Within HSE06@PBE, the (11-20) surface of SnGe2SeTe2 (P3m1) (8.4 Å film) is found to have a theoretical direct gap Eg,dir of 0.994 eV.
Within HSE06, SrCdSnH2 (11-20) (P3m1) (9.5 Å thick film) is found to have a theoretical direct gap Eg,dir of 1.148 eV.
Experiment gives bulk HfSe2 (1T, P-3m1) a smallest direct gap of 2.02 eV (reflectivity). A nanosheet of 1T-hafnium diselenide (number of layers: 1) was studied in HSE06@PBE, where its theoretical direct gap Eg,dir equals 2.421 eV.
Within r2SCAN, Ca3H2I4 (100) (I4/mmm) (17.9 Å thick film) is found to have a theoretical direct gap Eg,dir of 3.133 eV.
ordered ZnS0.5Te0.5 (P3m1) was studied in HSE06@PBE, where its theoretical direct gap Eg,dir equals 1.137 eV.
kesterite Ag2ZnSiSe4 (100) (9.0 Å thick film) was studied in optB88-vdW, where its theoretical direct gap Eg,dir equals 1.505 eV.
Within HSE06, LaScAl2O6 (Imm2) is found to have a theoretical direct gap Eg,dir of 5.523 eV.
A nanosheet of ordered In0.5Ga0.5Se (Cm) (2-layer stack) was studied in LDA, where its theoretical direct gap Eg,dir equals 1.546 eV.
Measurements on Cs2O (R-3m) find a smallest direct gap of 2.2 eV (powder, 4.2 K, optical absorption). Within PBE0@PBE, cesium oxide (R-3m) is found to have a theoretical direct gap Eg,dir of 3.045 eV.
In the lab, SnS2 (P-3m1) shows a smallest direct gap of 2.88 eV (CdI2 type, single crystal, forbidden direct transitions, optical absorption). Within PBE+D3(BJ), berndtite (tin disulfide) (P-3m1) is found to have a theoretical direct gap Eg,dir of 1.721 eV.
When BN (hexagonal (layered), P63/mmc) is measured, the smallest direct gap is 6.42 eV (film, 300 K, photocurrent excitation spectroscopy). The (10-10) surface of w-BN (P63mc) (15.5 Å film) was studied in PBEsol, where its theoretical direct gap Eg,dir equals 4.579 eV.
In experiments on bulk In3PAs2 (alloy, F-43m), the band gap is 0.7 eV (0 K, transmission edge and photoluminescence). Within HSE06, In3PAs2 (100) (I-4m2) (6.4 Å thick film) is found to have a theoretical direct gap Eg,dir of 1.591 eV.
A nanosheet of ordered WSe1.5S0.5 (Cm) (number of layers: 1) was studied in r²SCAN+D3(BJ), where its theoretical direct gap Eg,dir equals 1.742 eV.
Within HSE06@PBE, Hg2P3Cl (C2/c) is found to have a theoretical direct gap Eg,dir of 2.277 eV.
As measured, bulk MoSe2 (P63/mmc) has a smallest direct gap of 1.57 eV (300 K, A exciton transition energy, exciton binding not added). A nanosheet of 3R-molybdenum diselenide (3-layer stack) was studied in revTPSS, where its theoretical direct gap Eg,dir equals 1.414 eV.
α-calcium hydride (010) (8.8 Å thick film) was studied in r2SCAN, where its theoretical direct gap Eg,dir equals 3.908 eV.